First-principles data

Within PBE+D3(BJ), Mn2Sb2Te5 in P-3m1 is found to have an energy of formation of -0.13 eV per atom.
GaAl3PAs3 in Cm (uniaxially strained by -0.8% along [010]) was studied in GGA-PBE, where its lattice constant a equals 13.32 Å, its lattice constant b equals 3.986 Å, its lattice constant c equals 6.968 Å, its density equals 3.703 g/cm³, its mean distance to the nearest neighbour equals 2.432 Å and its shortest distance from P to its first shell of neighbours equals 2.392 Å.
Within GGA-PBEsol, Mg3ZnO4 in P-6m2 is found to have a volume of 11.1 Å³ per atom.
Ga3V3N8 in P-6 was studied in r2SCAN+rVV10, where its energy of formation equals -0.67 eV per atom.
In8P3As2Sb3 in Pm (+3% (100) biaxial strain) was studied in B3LYP (remark: doubtful), where its calculated smallest direct gap equals 0.598 eV.
In experiments on In2O3 (Ia-3), the band gap is 2.6 eV. In2O3 in P-3m1 was studied in HSE06@PBE, where its calculated smallest direct gap equals 2.187 eV.
Measurements on CdIn2Te4 (I-4) find an electron mass of 0.15 m_e (approximate, nearly independent of composition across the CdIn2Se4-CdIn2Te4 alloys, thermoelectric power). defect chalcopyrite CdIn2Te4 was studied in GGA-PBEsol, where its mean electron mass equals 0.09 electron masses.
Within GGA-PBE, ordered ZnS0.5Se0.5 in F-43m is found to have an energy of formation of -0.75 eV per atom.
Mg4SnSiO8 in F-43m (-1.5% (001) biaxial strain) was studied in GGA-PBE, where its volume equals 10.5 Å³ per atom.
CdSnO3 in R32 (+3% (11-20) biaxial strain, out-of-plane dimension fixed) was studied in GGA-PBE, where its energy relative to the unstrained cell equals 19.46 meV/atom and its mean in-plane stress, positive in tension equals 7.480 GPa.
Within GGA-PBEsol, CdHgSeTe in P3m1 is found to have an energy of formation of -0.30 eV per atom.
Y2AlN3 in C2/m was studied in r²SCAN, where its density equals 5.250 g/cm³, its mean distance to the nearest neighbour equals 2.174 Å, its lattice constant a equals 10.47 Å, its lattice constant b equals 4.735 Å, its lattice constant c equals 6.621 Å and its β of the conventional cell equals 108.0 °.
A two-dimensional (2D) nanosheet of ordered MoS1.5Se0.5 (ε_biax = +1% in plane) was studied in Stillinger-Weber (force field), where its energy relative to the unstrained cell equals 2.294 meV/atom and its mean in-plane stress, positive in tension equals 1.234 N/m.
Within RPBE, Ag2AuSn in P3m1 (+1.5% (0001) biaxial strain, out-of-plane dimension fixed) is found to have a mean Fermi velocity of 10.18 10⁵ m/s.
cinnabar-type HgTe (+1.5% (0001) biaxial strain) was studied in GGA-PBEsol, where its energy relative to the unstrained cell equals 1.629 meV/atom and its mean in-plane stress, positive in tension equals 0.569 GPa.
PtCu in P4/mmm was studied in GGA-PBE (remark: doubtful: it includes the strain energy of another functional's geometry), where its energy of formation equals -0.11 eV per atom.
Experiment gives unstrained NaCrSe2 (R-3m) a saturation moment per atom of 0.75 μB (single crystal, in a saturating field, 2 K, SQUID magnetometry). Within LDA, NaCrSe2 in R-3m (uniaxially strained by +0.75% along [1-100]) is found to have a net moment of 0.75 μB per atom.
Si7C in P3m1 (+0.8% uniaxial strain along [11-20]) was studied in GFN1-xTB (tight binding), where its density of states at the Fermi level equals 0.027 states/eV per atom, its energy relative to the unstrained cell equals 0.034 meV/atom and its uniaxial stress, positive in tension equals 0.389 GPa.
Ti3NbN4 in Pm-3m was studied in SevenNet-l3i5 (machine-learned potential), where its shear modulus (Hill average) equals 122.3 GPa, its Young's modulus (Hill average) equals 323.1 GPa, its elastic constant C11 equals 533.0 GPa, its elastic constant C12 equals 184.4 GPa, its elastic constant C44 equals 96.20 GPa and its Poisson's ratio (Hill average) equals 0.321.
Within HSE06@PBE, CaAl2HfO6 in R32 (at 2.5 GPa) is found to have a calculated band gap of 5.87 eV.
In the lab, unstrained Sb2SeTe2 (R-3m) shows a band gap of 0.34 eV (296 K, optical transmission). tetradymite-type Sb2SeTe2 in R-3m (+0.8% (0001) biaxial strain) was studied in HSEsol (remark: doubtful: the step to a band edge, which was taken from another method's bands, may not hold here), where its calculated band gap equals 0.00 eV.
Within GLLB-SC, ZnCdSeTe in Pmm2 (+2% axial strain along [010] at fixed cross-section) is found to have a mean electron mass of 0.09 electron masses.
MoCr3O8 in Cmmm (at 6 GPa) was studied in r²SCAN, where its calculated band gap equals 0.00 eV.
GeSi2O6 in C2 was studied in vdW-DF-cx, where its energy of formation equals -2.33 eV per atom.